At the PBEsol level, Sb replacing Te (Sb(Te)) in Ra2TeF2 (I4/mmm) (on 1 of 5 sublattice sites) (remark: doubtful: differences from other cells or methods may come from unequal k-meshes, smearings or other settings) shows a maximum spin magnetic moment on a single atom of 0.225 μ_B. According to optB88-vdW, a neutral vacant In site (Va(In)) in Ga3InAs2Sb2 (C2) (32-site supercell, all Δμ = 0 relative to the elemental phases) (remark: doubtful: it includes the strain energy of another functional's geometry) has an energy of formation of 1.69 eV. According to PET-OMat-S (machine-learned potential), CaAg2Ga (R-3m) has a volume of 22.6 Å^3/atom. Experiment gives MoCaO4 (I41/a) a band gap of 3.79 eV (tetragonal scheelite, powder, UV-vis diffuse reflectance). According to r2SCANh, scheelite-type MoCaO4 has a calculated maximum gap around the Fermi energy of 4.729 eV and a calculated energy gap between occupied and unoccupied states of 4.729 eV. According to PBEsol, a neutral O interstitial (O(i)) in VLiO2 (I4_1/amd) (32 atoms/cell) (remark: doubtful: two programs disagree under PBEsol) has a mean density of states in a window of roughly ±0.4 eV centred on E_F of 0.387 states/eV per atom. At the MACE-MPA-0 (machine-learned potential) level, MoCrSm2O8 (I-4m2) (remark: doubtful: the cell and its end members may not have kept one structure) shows a mixing energy relative to SmCrO4 and SmMoO4 in the I41/amd structure of -20.08 meV per atom. According to r²SCAN, Rh substituting for Ga in Ga2S2Te (I41md) (1 in 16) has a lattice parameter a of 7.234 Å, a lattice parameter c of 10.05 Å, a mean dopant–neighbour distance over the 4 closest atoms of 2.421 Å and a per-atom volume change ΔV/V_0 of 0.871 %. At the OFR2 level, a neutral vacant Ir site (Va(Ir)) in CuRhIrSi (F-43m) (32 atoms/cell) shows a mean density of states in a window of roughly ±0.4 eV centred on E_F of 0.453 states/eV per atom. According to r²SCAN, the (110) surface of PbSn2S2Se (Cmc21) (17.0 Å film) (remark: doubtful: the cells may differ in a second way, such as a distortion that only some of them made, so their differences needn't come from the stated change) has a calculated minimum direct energy gap of 1.441 eV. According to PBEsol, a (11-20)-oriented CaCsSbBr6 surface (P312) (7.3 Å thick film) has an E_vac − E_CBM of 3.97 eV. According to r²SCAN, Mo replacing W (Mo(W)) in WK2Cl4Br2 (I4/m) (on 1 of 4 sublattice sites) has a lattice parameter a of 6.970 Å, a lattice parameter c of 10.63 Å, a mean dopant–neighbour distance over the 6 closest atoms of 2.486 Å and a per-atom volume change ΔV/V_0 of 2.209 %. According to r2SCAN+rVV10, a (110)-oriented BiFeBa2O6 surface (Fm-3m) (11.7 Å thick film) (remark: not the ground state) has a magnetic moment per atom of 0.30 μB per atom. At the PET-MAD-S 1.6 (machine-learned potential) level, LaMg2As2 (P-3m1) (remark: without LO-TO splitting) shows an ω_max(Γ) of 274 cm^-1. At the HSE06 level, the (100) surface of In2AlAsSb2 (I-4m2) (8.8 Å film) shows a mean NN distance of 2.654 Å, a film thickness (nucleus to nucleus) of 7.286 Å and a shortest interatomic distance d_min of 2.608 Å. According to BEEF-vdW, the (110) surface of CrRuIrGa (F-43m) (6.3 Å film) (remark: not the ground state) has a workfunction of 4.83 eV. According to HSE06, a (11-20)-oriented CrSrF6 surface (R-3m) (10.7 Å thick film) (remark: doubtful) has a magnetic moment per atom of 0.08 μB per atom. At the HSE06 level, a (10-11)-oriented SrAs2O6 surface (P6_3/mcm) (3.9 Å thick film) shows an IP of 8.98 eV. At the EAM (force field) level, a (100)-oriented Pd3Ti surface (I4/mmm) (9.7 Å thick film) shows a specific surface energy of 1.56 J m⁻². At the HSEsol level, a (10-10)-oriented Co3VZr2 surface (P6_3/mmc) (8.7 Å thick film) shows a calculated band-gap energy of 0.00 eV. According to r²SCAN, a neutral vacant Ba site (Va(Ba)) (6-fold site) in Ba4N2HBr (R-3m) (32 atoms/cell) has a calculated maximum gap around the Fermi energy of 1.091 eV and a calculated energy gap between occupied and unoccupied states of 0.171 eV. At the r2SCAN+rVV10 level, VHf2Se6 (R-3) (remark: doubtful: the cells may be in different spin or electronic states, so their differences needn't come from the stated change) shows a magnetic moment per atom of 0.12 μB per atom. According to r2SCAN+rVV10, CrV7 (I4/mmm) has a mean density of states in a window of roughly ±0.2 eV centred on E_F of 1.531 states/eV per atom. At the MS0 level, Ru7Ti3Ta2 (P3m1) shows a mean density of states in a window of roughly ±0.4 eV centred on E_F of 1.039 states/eV per atom. According to r²SCAN, Sn2Pd4YMg (R-3m) has a volume of 18.1 Å^3/atom. At the r²SCAN level, Al3Ru4W (I4/mmm) shows a mean density of states in a window of roughly ±0.4 eV centred on E_F of 0.341 states/eV per atom. At the r²SCAN level, a neutral vacant Ga site (Va(Ga)) (site 2 of 3) in AlGa4Cu3La2 (P-4m2) (30 atoms/cell) shows an average outward breathing displacement of the defect's nearest neighbours of -0.025 Å and a displacement d_max of the most displaced host atom of 0.173 Å. According to PBEsol, KBiTe2 (R-3m) has an E_f of -0.60 eV/atom. At the r²SCAN level, a (010)-oriented AuPd5 surface (C2/m) (8.3 Å thick film) shows a specific surface energy of 1.75 J m⁻². At the r2SCAN+rVV10 level, Ir replacing Ca (Ir(Ca)) (10-fold site) in Ca3SiO (Imma) (on 1 of 18 sublattice sites) shows a substitution energy of 4.23 eV. At the LDA level, Cu2Sc3CsTe6 (C2/m) shows a calculated energy gap between occupied and unoccupied states of 0.042 eV. According to PBEsol, Nb replacing Cu (Nb(Cu)) in Cu3AsS4 (P-43m) (on 1 of 12 sublattice sites) (remark: doubtful: the average over energy may be far from the value at the Fermi level itself, and can even change the other way) has a mean density of states in a window of roughly ±0.4 eV centred on E_F of 0.322 states/eV per atom. When Nb2SrO6 (P21/c) is measured, the band gap is 4.18 eV (powder, UV-vis diffuse reflectance absorption edge). At the vdW-DF3-opt1 level, Nb2SrO6 (C2/m) shows a calculated maximum gap around the Fermi energy of 3.598 eV and a calculated energy gap between occupied and unoccupied states of 3.598 eV.